Simulation summary

Q: What does PET-MAD-S 1.6+D3(BJ) (machine-learned potential) give for InSb3Se2Te4 in Pm, No. 6?
A: The mean atomic volume is 30.4 Å³/atom.

Task: estimate the DFT-PBE result for GeTe in P63/mmc, No. 194.
Answer: mean atomic volume 27.5 Å³/atom
Measurements on GeTe (Fm-3m) find a volume of 27.27 Å³/atom (diffraction).

Q: What does GFN1-xTB (tight binding) give for hexagonal-diamond Ge in P63/mmc (+0.5% uniaxial strain along [11-20])?
A: The mean atomic volume is 24.4 Å³/atom.
As measured, unstrained Ge (Fd-3m) has a volume of 22.63 Å³/atom (diffraction).

Q: What does MACE-MPA-0 (machine-learned potential) give for Au3Ag2Cu2Al2 in P3m1?
A: The mean atomic volume is 15.9 Å³/atom.

Task: estimate the PET-OMat-S (machine-learned potential) result for AlGa5P6 in P3m1, No. 156 (+1% (0001) biaxial strain).
Answer: mean atomic volume 21.2 Å³/atom

Task: estimate the DFT-PBEsol result for HfO6Sr2Ti in P4/m, No. 83.
Answer: mean atomic volume 12.7 Å³/atom

Q: What does PET-OMat-S+D3(BJ) (machine-learned potential) give for Cd3HgS4 in Cm, No. 8?
A: The mean atomic volume is 25.4 Å³/atom.

Task: estimate the PBE+D3(BJ)+SOC result for CsI in Fm-3m, No. 225.
Answer: mean atomic volume 57.0 Å³/atom
As measured, CsI (Pm-3m) has a volume of 47.62 Å³/atom (diffraction).

Task: estimate the rigid-ion Morse (force field) result for O4SiSn in Cmmm, No. 65 (-4.5% (100) biaxial strain).
Answer: mean atomic volume 9.6 Å³/atom

Task: estimate the DFT (r2SCAN) result for Al2BaO6Sn in P4/mmm, No. 123.
Answer: mean atomic volume 10.7 Å³/atom

Task: estimate the DFT (LDA) result for Cl6K2Sn in Fm-3m, No. 225 (uniaxial strain ε = -1.2% along [110]).
Answer: mean atomic volume 24.6 Å³/atom
Measurements on unstrained Cl6K2Sn (Fm-3m) find a volume of 27.45 Å³/atom (diffraction).

Q: What does vdW-DF2 give for Mg2Sb in I4/mmm, No. 139?
A: The mean atomic volume is 25.7 Å³/atom.

Q: What does DFT-PBEsol give for CsO9W3 in P6/mmm, No. 191 (under 10 GPa)?
A: The mean atomic volume is 13.4 Å³/atom.

Task: estimate the DFT-PBEsol result for rocksalt BiSc in Fm-3m, No. 225.
Answer: mean atomic volume 26.4 Å³/atom

Q: What does DFT (r2SCAN) give for La2MgO4 in I4/mmm, No. 139 (+1.6% (001) biaxial strain)?
A: The mean atomic volume is 13.8 Å³/atom.

Task: estimate the PET-OMAD-S+D3(BJ) (machine-learned potential) result for AlB3N4 in Pmm2, No. 25 (under 3 GPa).
Answer: mean atomic volume 9.0 Å³/atom